Computed values

r2SCAN run on orthorhombic Mg1 S3 Zn2 [Cmc21] finished: lattice thermal conductivity in its best direction at 300 K by the Boltzmann equation in r2SCAN = 16.84 W/(m K), rise in the lattice thermal conductivity in r2SCAN at 300 K with one isotope of each element = 2.95 %
r2SCAN+rVV10 run on Mg3HgSe4 [P-43m] finished: lattice thermal conductivity in its best direction at 300 K by the Boltzmann equation in r2SCAN = 3.09 W/(m K)
r2SCAN run on wurtzite ZnS [P63mc] finished: lattice thermal conductivity in its best direction at 300 K by the Boltzmann equation in r2SCAN = 37.89 W/(m K)
r2SCAN run on orthorhombic O5 Sc2 Sr2 [Ima2], temperature: 300 finished: lattice thermal conductivity in its best direction at 300 K by the Boltzmann equation in r2SCAN = 3.59 W/(m K), mean lattice thermal conductivity with one isotope of each element at 300 K by the Boltzmann equation in r2SCAN = 3.36 W/(m K), share of the heat-carrying phonons' scattering that is by four-phonon collisions at 300 K by the Boltzmann equation in r2SCAN = 10.9 %, free path beyond which half of the heat is carried at 300 K by the Boltzmann equation in r2SCAN = 34.5 nm, lattice thermal conductivity along a at 300 K by the Boltzmann equation in r2SCAN = 3.14 W/(m K), lattice thermal conductivity along b at 300 K by the Boltzmann equation in r2SCAN = 3.35 W/(m K)
r2SCAN+rVV10 run on orthorhombic potassium tritelluride (K2Te3) [Pnma] finished: lattice thermal conductivity in its best direction at 300 K by the Boltzmann equation in r2SCAN = 0.56 W/(m K)
r2SCAN run on hexagonal N6 W5 [P63/mcm], temperature: 300, grain: 20 (remark: without scattering by electrons; metallic, and in good metals electrons carry most of the heat; the lattice part leaves out scattering by electrons, so may be too high) finished: lattice thermal conductivity in its best direction at 300 K by the Boltzmann equation in r2SCAN = 17.52 W/(m K), mean lattice thermal conductivity with one isotope of each element at 300 K by the Boltzmann equation in r2SCAN = 14.86 W/(m K), lattice thermal conductivity along a at 300 K by the Boltzmann equation in r2SCAN = 17.52 W/(m K), lattice thermal conductivity along b at 300 K by the Boltzmann equation in r2SCAN = 17.52 W/(m K), lattice thermal conductivity along c at 300 K by the Boltzmann equation in r2SCAN = 8.19 W/(m K)
r2SCAN run on zincblende zinc(II) selenide [F-43m], temperature: 300 finished: lattice thermal conductivity in its best direction at 300 K by the Boltzmann equation in r2SCAN = 19.66 W/(m K), mean lattice thermal conductivity with one isotope of each element at 300 K by the Boltzmann equation in r2SCAN = 20.87 W/(m K), share of the heat-carrying phonons' scattering that is by four-phonon collisions at 300 K by the Boltzmann equation in r2SCAN = 16.3 %, free path beyond which half of the heat is carried at 300 K by the Boltzmann equation in r2SCAN = 115.7 nm, lattice thermal conductivity along a at 300 K by the Boltzmann equation in r2SCAN = 19.66 W/(m K), lattice thermal conductivity along b at 300 K by the Boltzmann equation in r2SCAN = 19.66 W/(m K); vs measured: thermal conductivity 18 W/(m K) (300 K, CVD material)
r2SCAN+rVV10 run on Ca2AsI [R-3m] finished: lattice thermal conductivity in its best direction at 300 K by the Boltzmann equation in r2SCAN = 2.87 W/(m K)
r2SCAN+rVV10 run on orthorhombic Mg3 Se2 Te1 [Cmc21], temperature: 300 finished: lattice thermal conductivity in its best direction at 300 K by the Boltzmann equation in r2SCAN = 10.34 W/(m K), mean lattice thermal conductivity with one isotope of each element at 300 K by the Boltzmann equation in r2SCAN = 9.33 W/(m K), share of the heat-carrying phonons' scattering that is by four-phonon collisions at 300 K by the Boltzmann equation in r2SCAN = 14.7 %, free path beyond which half of the heat is carried at 300 K by the Boltzmann equation in r2SCAN = 82.5 nm, lattice thermal conductivity along a at 300 K by the Boltzmann equation in r2SCAN = 7.88 W/(m K), lattice thermal conductivity along b at 300 K by the Boltzmann equation in r2SCAN = 8.46 W/(m K)
r2SCAN run on monoclinic Cu2 Ga2 S1 Se3 [C2] finished: lattice thermal conductivity in its best direction at 300 K by the Boltzmann equation in r2SCAN = 7.46 W/(m K)
r2SCAN run on rhombohedral Al1 P1 S1 Zn1 [R3m] finished: lattice thermal conductivity in its best direction at 300 K by the Boltzmann equation in r2SCAN = 22.66 W/(m K)
r2SCAN run on orthorhombic Ga1 H5 Sr1 [Pnma] finished: lattice thermal conductivity in its best direction at 300 K by the Boltzmann equation in r2SCAN = 2.58 W/(m K)
r2SCAN+rVV10 run on rhombohedral In1 Si1 Te3 [R-3], temperature: 300 finished: lattice thermal conductivity in its best direction at 300 K by the Boltzmann equation in r2SCAN = 2.37 W/(m K), mean lattice thermal conductivity with one isotope of each element at 300 K by the Boltzmann equation in r2SCAN = 1.87 W/(m K), share of the heat-carrying phonons' scattering that is by four-phonon collisions at 300 K by the Boltzmann equation in r2SCAN = 6.2 %, free path beyond which half of the heat is carried at 300 K by the Boltzmann equation in r2SCAN = 39.3 nm, lattice thermal conductivity along a at 300 K by the Boltzmann equation in r2SCAN = 2.37 W/(m K), lattice thermal conductivity along b at 300 K by the Boltzmann equation in r2SCAN = 2.37 W/(m K); vs measured: In1 Si1 Te3 (P-3): thermal conductivity 0.75 W/(m K) (polycrystal, 95% dense, 295 K, laser flash)
r2SCAN run on tetragonal Be1 Cu1 Ga1 Se3 [I-42d], temperature: 300 finished: lattice thermal conductivity in its best direction at 300 K by the Boltzmann equation in r2SCAN = 9.70 W/(m K), mean lattice thermal conductivity with one isotope of each element at 300 K by the Boltzmann equation in r2SCAN = 9.05 W/(m K), share of the heat-carrying phonons' scattering that is by four-phonon collisions at 300 K by the Boltzmann equation in r2SCAN = 9.3 %, free path beyond which half of the heat is carried at 300 K by the Boltzmann equation in r2SCAN = 216.6 nm, lattice thermal conductivity along a at 300 K by the Boltzmann equation in r2SCAN = 9.70 W/(m K), lattice thermal conductivity along b at 300 K by the Boltzmann equation in r2SCAN = 9.70 W/(m K)
r2SCAN run on monoclinic Ag1 Ga1 Mg1 Se3 [Cc], temperature: 300 finished: lattice thermal conductivity in its best direction at 300 K by the Boltzmann equation in r2SCAN = 1.56 W/(m K), mean lattice thermal conductivity with one isotope of each element at 300 K by the Boltzmann equation in r2SCAN = 1.37 W/(m K), share of the heat-carrying phonons' scattering that is by four-phonon collisions at 300 K by the Boltzmann equation in r2SCAN = 22.9 %, free path beyond which half of the heat is carried at 300 K by the Boltzmann equation in r2SCAN = 77.2 nm, lattice thermal conductivity along a at 300 K by the Boltzmann equation in r2SCAN = 1.35 W/(m K), lattice thermal conductivity along b at 300 K by the Boltzmann equation in r2SCAN = 1.17 W/(m K)
r2SCAN+rVV10 run on Cu2BeSnTe4 [I-4] finished: lattice thermal conductivity in its best direction at 300 K by the Boltzmann equation in r2SCAN = 9.84 W/(m K)